## MgSiP2 [Pna21]
HSE06 results
calculated electronic band gap: 2.57 eV
expt.: MgSiP2 (I-42d): band gap = 2.2 eV

## trigonal Ga₂SeS [#164], neutral point defect Ga_{Se}, supercell size: 32 atoms
PBE+D4 results
remark: doubtful: the moment doesn't fit the electron count, so bands are partly filled on this k-mesh
net spin magnetisation per cell: 0.779 Bohr magnetons
maximum local spin moment: 0.130 Bohr magnetons

## tetragonal carborundum [#119], neutral point defect C_{Si}, +1% biaxial (001) strain, 32-atom supercell, Si-rich conditions
r²SCAN+D4 results
remark: doubtful: it includes the strain energy of another functional's geometry
formation enthalpy: 4.98 eV

## hexagonal Ti₃Se₄ [#176], neutral point defect Va_{Se} (6-fold site), supercell of 28 atoms, under selenium-rich conditions
PET-MAD-S 1.6 (machine-learned potential) results
formation enthalpy: 3.75 eV

## monoclinic PbSiGe₂ [#8]
PET-OMAD-S (machine-learned potential) results
formation enthalpy: 0.19 eV atom⁻¹

## monoclinic W₃ReS₆Se₂ [#8], atomically thin sheet, 2 monolayers
WC results
electronic density of states near the Fermi level (within about 0.2 eV): 0.349 states/eV per atom

## trigonal CoNiAl [#156]
EAM (force field) results
remark: without LO-TO splitting
ω_max(Γ): 346 1/cm

## α′-Ag₃In [#221], neutral point defect Oᵢ, supercell of 32 atoms, under silver-rich conditions
GGA-PBE results
remark: doubtful
formation enthalpy: -0.53 eV